DFT results

| Crystal | Space group | System | expt. | Theory | Calculated bandgap [eV] |
|---|---|---|---|---|---|
| YScCTe | P63mc | on the lattice of YScCSe | - | DFT-HSE06 | 0.00 |
| trigonal NbLiO3 | - | +0.5% (11-20) biaxial strain | unstrained NbLiO3 (R3c): optical gap = 3.78 eV (single crystal, indirect, non-reduced crystal, optical absorption) | DFT-PBEsol | 3.47 |
| Ta2BaO6 | P4/mmm, No. 123 | - | Ta2BaO6 (orthorhombic): band gap = 4.1 eV | WC | 2.14 |
| Pd2LaMgLi | F222, No. 22 | - | - | DFT (LDA) | 0.00 |
| GaS | R-3m, No. 166 | uniaxial strain ∥ [11-20]: -2% | GaS (3-layer polytype, R-3m): band gap = 2.55 eV (film, room-temperature photoluminescence) | rev-vdW-DF2 | 1.48 |
| GeSi6C | P3m1, No. 156 | - | - | HSE12s | 0.00 |
| Ba3MgN | Pm-3m | - | - | HSE12+SOC | 0.00 |
| SnCuAg | Pmc21, No. 26 | - | - | HISS | 0.00 |
| HgLaSi | I41md, No. 109 | - | - | DFT-r2SCAN | 0.00 |
| TaSc2LiO6 | R3, No. 146 | +0.75% (0001) biaxial strain | - | DD-RSH-CAM+SOC | 7.48 |
| ZnAgCuGeS4 | I-4, No. 82 | +1.12% shear deformation between [110] and [001] | - | vdW-DF2 | 0.00 |
| CdAg2SiSSe3 | Cm, No. 8 | +2% (001) biaxial strain | - | HSE12 | 1.73 |
| quaternary Heusler AlNiCoMn | - | - | - | HISS | 0.00 |
| Pb3Si5Ge8 | R3m, No. 160 | - | - | r2SCAN+rVV10 | 0.00 |
| Al3CuNiIr | P4mm, No. 99 | - | - | DFT (LDA) | 0.00 |
| τ-MnAl | P4/mmm | -0.5% uniaxial strain along [100] | - | DFT-HSE06 | 0.00 |